## ordered In0.5Ga0.5N (P3m1), at 3 GPa
HSE06 results
calculated VBM–CBM gap: 1.55 eV
expt.: In0.5Ga0.5N (alloy, wurtzite, P63mc): band gap 1.75 eV (film, 295 K, optical absorption)

## ordered ZnS0.625Te0.375 (P3m1)
HSE06 results
calculated VBM–CBM gap: 1.19 eV

## ordered LiTe0.5S0.5 (Cm)
GW (G0W0@HSE06) results
calculated VBM–CBM gap: 2.17 eV

## Cs2HgSe (Fm-3m)
evGW0@r2SCAN results
calculated VBM–CBM gap: 2.84 eV

## ordered Sr0.5Ca0.5MoO4 (I-4)
GW (G0W0@r2SCAN) results
calculated VBM–CBM gap: 5.74 eV

## Rb2AgBi (Cmcm)
r²SCAN results
calculated VBM–CBM gap: 1.07 eV

## GaAl2N3 (Immm), at 2 GPa
DSH results
calculated VBM–CBM gap: 4.83 eV
expt.: GaAl2N3 (alloy, P63mc): band gap 4.87 eV (film, optical transmittance and reflectance)

## AgIn3As2S2 (P-4m2), at 3 GPa
MN15 results
calculated VBM–CBM gap: 2.15 eV

## Mg2HgCd2S5 (I-4m2), at 1.5 GPa
r²SCAN results
calculated VBM–CBM gap: 1.62 eV

## Ba2PdPtH8 (C2/m)
DD-RSH-CAM results
calculated VBM–CBM gap: 3.58 eV

## TiIrCoAl (F-43m), on the lattice of HfIrCoAl
r2SCAN-L results
calculated VBM–CBM gap: 0.00 eV

## La4PtIn3 (Pmm2)
HSE06 results
calculated VBM–CBM gap: 0.00 eV

## K2CdPbO4 (P2/m)
GW (G0W0@r2SCAN) results
calculated VBM–CBM gap: 2.14 eV

## Ga2SSe2 (Imm2)
HSE06 results
calculated VBM–CBM gap: 2.43 eV

## 3R-MoSe2 (R3m)
HSE06+D3 results
calculated VBM–CBM gap: 1.46 eV
expt.: MoSe2 (3-layer polytype, R3m): optical gap 1.4 eV (nanostructure, 2 layers, 4 K, photoluminescence)

## Cs2AgAs (Cmcm)
MGGAC results
calculated VBM–CBM gap: 1.48 eV